r²SCAN run on rhombohedral BiFeO3 in R3c, (10-14) surface finished: γ_surf = 1.0 J/m²
r²SCAN run on Ag2ZnSnSeS3 in Cm finished: net spin moment = 0.0 μ_B/atom
r²SCAN run on NiAs-type CuSn in P63/mmc finished: volume per atom = 19 A^3/atom [lab value: volume = 19.33 Å³/atom (diffraction)]
r²SCAN, harmonic run on calcium titanium oxide Ca6TiO8 in Fm-3m finished: highest lattice vibrational frequency from the r2SCAN meta-GGA = 614 cm⁻¹, r2SCAN minimum phonon frequency ω_min over cell-doubling modes (< 0 if imaginary) = 111 cm⁻¹, first phonon band gap edge ratio from r2SCAN (upper/lower, 1 when there is no gap) = 1, volumetric heat capacity at 298 K in the harmonic approximation (r2SCAN) = 2.412 MJ/(m³·K)